Calculated properties

| Compound | Symmetry | Method | Result | lab value |
|---|---|---|---|---|
| orthorhombic Al₄Mg₂Si₅O₁₈ | Cccm, orthorhombic | r²SCAN | density ρ 2.50 g/cm^3; signed distance to the hull of all other phases (positive above) -1 meV atom⁻¹; cohesive energy 6.32 eV atom⁻¹ | density 2.53 g/cm³ (cordierite, ceramic) |
| hexagonal WFeBa₂O₆ | P6̄m2, hexagonal | r²SCAN+U | maximum local magnetic moment 3.93 Bohr magnetons; saturation magnetization 0.00 T; E(lowest non-FM order) − E(FM) -7 meV per magnetic atom | WFeBa2O6 (I4/m): ordered moment 3.49 μB (for Fe, 10 K, neutron powder diffraction) |
| orthorhombic Y(CO₃)(OH)·H₂O | Cmc2₁, orthorhombic | r²SCAN+rVV10 | V/N 9.0 Å^3/atom | - |
| monoclinic VTa₅P₂ | C2, monoclinic | r²SCAN | V/N 15.8 Å^3/atom | - |